crystal	symmetry	system	experiment	theory	remark	result
hcp Cd	-	-	resistivity 6.8 μΩ cm (hexagonal, single crystal, in the basal plane, 293 K), resistivity 7.73 μΩ cm (along c, 273 K), electron–phonon coupling constant 0.38 (hcp)	DFT (PBEsol)	doubtful: it relaxed to a cell whose proportions differ from the given one's by over 8%	lowest zone-center optical phonon frequency (negative if imaginary) 42.99 cm⁻¹; basal-plane ρe-ph at 300 K 8.513 micro-ohm cm; phonon-limited resistivity along the c axis at 300 K 7.776 micro-ohm cm; e-ph coupling constant 0.471; electron mean free path λ (300 K) 14.09 nm
Y₂In₂Se₅S	Cm	-4.5% uniaxial strain along [001]	-	r2SCAN+D3(BJ)	-	lowest zone-center optical phonon frequency (negative if imaginary) 23.53 cm⁻¹
MgScCu₂Ga₂	P-3m1	-	-	DFT (PBEsol)	-	lowest zone-center optical phonon frequency (negative if imaginary) 83.10 cm⁻¹
MgLaNO	P4/mmm	-	-	DFT (PBEsol)	-	lowest zone-center optical phonon frequency (negative if imaginary) -233.2 cm⁻¹
InGa₃PBi₃	Pmm2	-	-	r2SCAN meta-GGA	-	lowest zone-center optical phonon frequency (negative if imaginary) 23.19 cm⁻¹
SrCa2N2	P-3m1	-	-	DFT (PBEsol)	-	lowest zone-center optical phonon frequency (negative if imaginary) 81.53 cm⁻¹; orientationally averaged electronic relative permittivity εr,∞ 6.177; mean long-wavelength refractive index 2.485
PtPdGe₄	P4/mmm	on the lattice of PtPdSn4	-	PET-OMAD-S (machine-learned potential)	-	lowest zone-center optical phonon frequency (negative if imaginary) 35.10 cm⁻¹
Ca2VN3	C2/c	on the lattice of Ca2NbN3	-	HSEsol	-	lowest zone-center optical phonon frequency (negative if imaginary) -296.2 cm⁻¹
MnPt2Ni2	C2/m	-	-	DFT (PBEsol)	not the ground state	lowest zone-center optical phonon frequency (negative if imaginary) 116.4 cm⁻¹
Mo₂SSe₂Te	Pm	-2% biaxial strain in the (001) plane	-	r2SCAN+D3(BJ)	-	lowest zone-center optical phonon frequency (negative if imaginary) 110.5 cm⁻¹
NbRh	P2/m	at 12 GPa	-	DFT (PBEsol)	-	lowest zone-center optical phonon frequency (negative if imaginary) 92.94 cm⁻¹
TiIrRhAl	I-4m2	-	-	HSE06 hybrid DFT	-	lowest zone-center optical phonon frequency (negative if imaginary) 143.7 cm⁻¹
Pd₂Cu₂InSn	I4mm	-	-	HSE06 hybrid DFT	-	lowest zone-center optical phonon frequency (negative if imaginary) 66.87 cm⁻¹
Ag₃SO₄F	P-43m	-	-	HSE06 hybrid DFT	-	lowest zone-center optical phonon frequency (negative if imaginary) 42.56 cm⁻¹
ScNbMoGa	P4mm	+1% biaxial strain in the (110) plane	-	PET-OMat-S (machine-learned potential)	-	lowest zone-center optical phonon frequency (negative if imaginary) 114.8 cm⁻¹
Cd₂HgZnSe₃S	Pmm2	-1.2% biaxial strain in the (001) plane	-	r2SCAN meta-GGA	-	lowest zone-center optical phonon frequency (negative if imaginary) 20.13 cm⁻¹